According to HISS, a (11$\bar{2}$0) slab of Cd$_{2}$Zn$_{3}$S$_{2}$Se$_{3}$ in R3m (4.0 Å thick film) has an ionization energy of 6.84 eV. At the DFT-PBEsol level, the (110) surface of MgLaNiAl in Cmc21 (11.9 Å film) shows a work function of 4.03 eV. According to OFR2, yttrium-site scandium (ScY) in YAu$_{4}$Zn$_{3}$ in R$\bar{3}$m (substituted fraction x = 1/4) has a density of states within about 0.4 eV of the Fermi level of 0.368 states/eV per atom. According to rVV10, a neutral tin interstitial ($\mathrm{Sn_{i}}$) in Sn$_{2}$Se$_{3}$ in R$\bar{3}$m (Sn-rich case, periodic cell with 35 atoms) has a formation energy of 0.81 eV. At the optPBE-vdW level, KHBr$_{2}$ in P6$_{3}$/mmc (remark: doubtful: it includes the strain energy of another functional's geometry) shows a formation energy of -1.17 eV per atom. According to DFT-r2SCAN, a neutral Al vacancy (3-fold site) in Sr5InAl8 in R-3m (28-atom cell) has a density of states within about 0.4 eV of the Fermi level of 0.450 states/eV per atom. According to DFT-HSE06, Mg2Cd2S3Te in P3m1 has a formation energy of -1.06 eV per atom. At the DFT-PBEsol level, a (110) slab of Ta$_{2}$NbRu$_{2}$Cu in P4mm (6.4 Å thick film) shows a surface energy of 2.36 J/m². At the mBEEF level, a (0001) slab of Fr$_{2}$RbSb in P6$_{3}$/mmc (6.0 Å thick film) (remark: doubtful: it includes the strain energy of another functional's geometry) shows a surface energy of 0.11 J/m². According to DFT-r2SCAN, a (11$\bar{2}$0) slab of CoPt$_{2}$Ni$_{3}$ in P3m1 (5.3 Å thick film) has a surface energy of 2.10 J/m². According to DFT-r2SCAN, arsenic-site antimony (SbAs) in Fr$_{3}$Cu$_{3}$As$_{2}$ in R$\bar{3}$m (substituted fraction x = 1/8) has a substitution energy of 0.26 eV. According to WC, a neutral rhodium antisite on the ruthenium site (RhRu) in Zr$_{3}$RuRh$_{2}$ in P4/mmm (24-atom simulation cell) has a density of states within about 0.4 eV of the Fermi level of 0.853 states/eV per atom. According to PET-OMat-S (machine-learned potential), Cu2RhSe4 in P2/m has a bulk modulus of 71 GPa. According to DFT-HSE06, a (0001) slab of hexagonal K$_{3}$Bi in P6$_{3}$/mmc (5.4 Å thick film) has an electron affinity of 1.82 eV. According to DFT-r2SCAN, P substituting for N (site 5 of 6) in Zn3Al2Zr3N8 in Cm (1 in 16) has a theoretical widest gap near the Fermi level of 1.378 eV and a theoretical gap between filled and empty levels of 1.378 eV. According to MACE-MPA-0 (machine-learned potential), CuCdHgAlSe$_{4}$ in I$\bar{4}$ has a bulk modulus of 49 GPa. According to SevenNet-0 (machine-learned potential), a neutral yttrium antisite on the gold site (YAu) in Ba$_{2}$YAuO$_{6}$ in Fm$\bar{3}$m (supercell size: 40 atoms, reference: pure elements) has a formation energy of -7.19 eV. At the PET-OMat-S (machine-learned potential) level, Nb$_{2}$MoWPt$_{2}$Al$_{10}$ in Fmm2 shows a volume of 15.6 Å³ per atom. At the DFT-HSE06 level, NiAlNO in P4/nmm shows a density of states within about 0.2 eV of the Fermi level of 0.096 states/eV per atom. According to DFT-PBEsol, a (11$\bar{2}$0) slab of CoNi$_{2}$Zn in R$\bar{3}$m (6.3 Å thick film) has a surface energy of 2.24 J/m². At the HSE06+D3(BJ) level, Sr$_{2}$SCl$_{2}$ in C2/m shows a theoretical band gap of 4.85 eV. According to HSE12s+SOC, a (100) slab of BaScAu in P4/nmm (12.0 Å thick film) has a work function of 2.49 eV. In the lab, FePt3 (Pm-3m) shows an ordered moment of 3.3 μB (for Fe, neutron diffraction). At the DFT-PBEsol level, L12 FePt3 in Pm-3m (remark: not the ground state) shows a density of states within about 0.4 eV of the Fermi level of 1.089 states/eV per atom, a spin polarisation near the Fermi level of -40.45 % and a largest spin moment on one atom of 3.269 μB. In the lab, CrB (Cmcm) shows a work function of 3 eV (thermionic emission). At the r2SCAN+SOC level, a (100) slab of orthorhombic CrB (7.2 Å thick film) (remark: doubtful) shows a work function of 4.53 eV. At the DFT-r2SCAN level, Mn$_{2}$ZnGa in Fm$\bar{3}$m shows a theoretical band gap of 0.00 eV. According to MS-PBEl, the (100) surface of VPt2Pd6 in Fmmm (7.7 Å film) has a density of states within about 0.2 eV of the Fermi level of 1.067 states/eV per atom. At the DFT-r2SCAN level, AlIn$_{5}$Ga$_{6}$O$_{18}$ in P1 shows a mean distance from Al to its 5 nearest neighbours of 1.872 Å. According to BEEF-vdW, a neutral lanthanum vacancy defect (VLa) (14-fold site) in La$_{5}$Co$_{2}$Ge in Fmmm (supercell size: 32 atoms, reference: pure elements) (remark: doubtful: it includes the strain energy of another functional's geometry) has a formation energy of 1.31 eV. According to OFR2, the neutral boron interstitial ($\mathrm{B_{i}}$) in CaPt$_{2}$ in P6$_{3}$/mmc (36-atom simulation cell) has a density of states within about 0.4 eV of the Fermi level of 0.519 states/eV per atom. According to PET-OMAD-S (machine-learned potential), Cs$_{4}$Zn$_{3}$CdAs$_{4}$ in I$\bar{4}$2m has a bulk modulus of 22 GPa. At the DFT-r2SCAN level, LaPtAuAl$_{5}$ in Imm2 shows a lattice constant a of 4.162 Å, a lattice constant b of 7.302 Å and a lattice constant c of 9.958 Å. At the DFT-PBEsol level, AgCuHgSiS$_{4}$ in I$\bar{4}$ shows a formation energy of -0.40 eV per atom.